Computed values

CrTi2HfN4 (P2/m)
functional: PET-OMat-S (machine-learned potential)
bulk modulus K: 252 GPa

indium monosulfide (InS) (Pnnm), started as P21/c
functional: PBE
remark: doubtful: it includes the strain energy of another functional's geometry
ΔE relative to Pnnm: 0.13 meV/atom

ordered Si0.5Sn0.5 (I-4m2), at 2 GPa
functional: GFN1-xTB (tight binding)
V/N: 19 A^3/atom

cubic perovskite rubidium zinc fluoride, +1% biaxial strain in the (111) plane
functional: PBE
V/N: 15 A^3/atom
measured: unstrained RbZnF3 (P63/mmc): volume 14.50 Å³/atom (diffraction)

Mo2ZrN3 (P-3m1), +2% biaxial strain in the (0001) plane
functional: PBEsol
calculated band gap E_g: 0.0 eV

scandium niobate (ScNbO4) (Pmn2_1), on the lattice of YNbO4
functional: PBE+rVV10L
remark: doubtful
effective mass of electrons: 4.21 mₑ

HgCd3Zn3Se7 (R3m)
functional: PET-OMAD-S (machine-learned potential)
G_VRH: 19.46 GPa
Hill-averaged Young's modulus: 52.18 GPa
C11: 82.90 GPa
C12: 39.50 GPa
C13: 37.35 GPa
C33: 98.03 GPa

La3TiAl2O9 (Cmmm), -0.8% biaxial strain in the (001) plane
functional: r2SCAN
calculated band gap E_g: 0.0 eV